DFT results

According to HSE06, Ba2H2ICl (space group P4mm) has a calculated least direct gap of 4.24 eV. At the HSE06 level, K2RhInH6 (space group R-3m) shows a calculated least direct gap of 0.56 eV, a density of 3.16 g/cm³ and an energy above competing phases of 118 meV/atom. According to HSE06, CsGaSe<sub>2</sub>-mC16 has a calculated least direct gap of 3.63 eV. Experiment gives NaSbS2 (alloy, Fm-3m) a smallest direct gap of 2.0 eV (film, optical absorption). Experiment gives NaSbS2 (β, NaCl type, high-temperature modification, Fm-3m) a density of 3.54 g/cm³ (directly measured, not X-ray density). At the HSE06 level, monoclinic NaSbS<sub>2</sub> (space group C2/c) shows a calculated least direct gap of 1.68 eV, a density of 3.52 g/cm³ and an energy above competing phases of -53 meV/atom. According to HSE06, KPt<sub>5</sub>(CN)<sub>11</sub> (space group P1) has a calculated least direct gap of 3.96 eV and a calculated band gap with spin-orbit coupling of 3.61 eV. At the r2SCAN level, BaMg(CO<sub>3</sub>)<sub>2</sub> (space group R-3m) shows a calculated least direct gap of 4.84 eV. At the HSE06 level, FrAlSiO4 (space group F-43m) shows a calculated least direct gap of 6.32 eV, a density of 4.79 g/cm³ and an energy above competing phases of 63 meV/atom. According to HSE06, I2O5 (space group Pbcn) has a calculated least direct gap of 3.89 eV and a calculated band gap with spin-orbit coupling of 3.73 eV.